| Compound | Symmetry | Case | experiment | Theory | Remark | Result |
|---|---|---|---|---|---|---|
| Mo5B2Si | I4/mcm, no. 140 | at 20 GPa | - | GGA-PBEsol | - | volume change -5.920 % |
| A-type Y2O3 | - | shear strain of +3% between the [11-20] and [0001] directions | - | GGA-PBEsol | - | energy relative to the unstrained structure 3.261 meV/atom; shear component of the stress tensor 2.625 GPa |
| Ga2NP | P3m1, no. 156 | - | - | HSE06 | - | calculated energy gap 0.00 eV |
| WC-type NbN | - | - | volume 10.44 Å³/atom (diffraction) | revTPSS | - | mean atomic volume 11.0 Å^3/atom |
| Li2HOCl | Pnma, no. 62 | - | - | GGA-PBEsol | - | mean atomic volume 14.5 Å^3/atom |
| Mo6PtAl | Pm-3 | +1.6% biaxial strain in the (110) plane, other dimensions held | - | GGA-PBEsol | - | calculated energy gap 0.00 eV |
| Si3C2Sn | P3m1, no. 156 | under biaxial strain of -2.4% in the (0001) plane | - | r²SCAN | - | density of electronic states g(E) within roughly 0.2 eV on either side of the Fermi level 0.104 states/eV per atom; energy relative to the unstrained structure 13.18 meV/atom; average in-plane normal stress (+ tensile, − compressive) -5.566 GPa |
| Ga3Al2As5 | Imm2 | - | Al0.40Ga0.60As (alloy, F-43m): band gap 1.92 eV (film, 296 K, band-edge photoluminescence peak energy, composition by AES) | HSE06@PBE | - | calculated energy gap 1.76 eV |
| B2NP | Amm2 | at 1 GPa | - | rVV10 | - | mean atomic volume 12.4 Å^3/atom |
| Mn2CoPd | P4/mmm, no. 123 | uniaxial ε_[001] = +2%, ε⊥ = 0 | - | LDA | - | density of electronic states g(E) within roughly 0.2 eV on either side of the Fermi level 0.667 states/eV per atom; mean carrier speed at the Fermi energy 3.041 10⁵ m/s; spin polarization near the Fermi level 40.05 %; largest local spin magnetic moment μ_spin 3.408 Bohr magnetons |
| Fe3PtNi4 | P4/mmm, no. 123 | - | - | MACE-MPA-0 (machine-learned potential) | - | isotropic shear modulus μ (Hill approximation) 88.61 GPa; isotropic Young's modulus in the Voigt–Reuss–Hill (VRH) scheme 231.9 GPa; elastic stiffness c11 341.7 GPa; elastic stiffness c12 93.47 GPa; elastic stiffness c13 159.4 GPa; elastic stiffness c33 316.2 GPa |
| SiGe | Pmna | - | - | MACE-MPA-0 (machine-learned potential) | - | lowest optical-branch frequency at the BZ center (negative for an imaginary mode) 87.23 1/cm |
| TiNbRu2 | P4/mmm, no. 123 | - | - | PET-OMat-S (machine-learned potential) | without LO-TO splitting | ω_max(Γ) 290 1/cm |
| TiFe3O6 | R3, no. 146 | under biaxial strain of +2% in the (0001) plane | - | PBE+U | - | largest local spin magnetic moment μ_spin 4.225 Bohr magnetons |
| ScBN2 | P3m1, no. 156 | - | - | GGA-PBE | doubtful | hole conductivity effective mass (directional harmonic mean) 1.136 m0 |
| TaMoCo6 | P4/mmm | - | - | EAM (force field) | - | isotropic shear modulus μ (Hill approximation) 54.80 GPa; isotropic Young's modulus in the Voigt–Reuss–Hill (VRH) scheme 149.7 GPa; elastic stiffness c11 216.4 GPa; elastic stiffness c12 170.6 GPa; elastic stiffness c13 175.5 GPa; elastic stiffness c33 202.7 GPa |
| Y2ScAlO6 | P-6m2, no. 187 | under biaxial strain of -0.5% in the (0001) plane | - | r²SCAN | without LO-TO splitting | ω_max(Γ) 841 1/cm |
| nitratine (NaNO3) | R-3c | -1% uniaxial strain along [11-20] | - | GGA-PBE | - | energy relative to the unstrained structure 0.152 meV/atom; uniaxial stress σ (positive in tension) -0.369 GPa |
| MnCo2Zn7O10 | P3m1, no. 156 | - | - | PBE+U | - | mean atomic volume 12.6 Å^3/atom |
| Sn2SSe | R-3m, no. 166 | - | - | LDA | - | elastic stiffness c44 54.65 GPa; Poisson's ratio (Hill) 0.265; polycrystalline P-wave velocity 4.247 km s⁻¹; transverse wave speed cT in a polycrystalline solid 2.401 km s⁻¹; Debye characteristic temperature from elastic data 274.2 K |
| Mn3AuZn2 | Cmmm, no. 65 | - | - | MACE-MPA-0 (machine-learned potential) | - | B0 103 GPa |
| alpha-cristobalite SiO2 | P41212, no. 92 | - | volume 14.36 Å³/atom (301 K, diffraction) | Vashishta (force field) | - | mean atomic volume 13.5 Å^3/atom |
| CoNiGe4 | R-3m, no. 166 | +0.5% uniaxial deformation along [0001] | - | SevenNet-l3i5 (machine-learned potential) | - | mean atomic volume 15.0 Å^3/atom |
| AsSbSeTe2 | - | sheet, +1.5% biaxial strain in its plane | - | MACE-MPA-0 (machine-learned potential) | - | lowest optical-branch frequency at the BZ center (negative for an imaginary mode) 47.02 1/cm |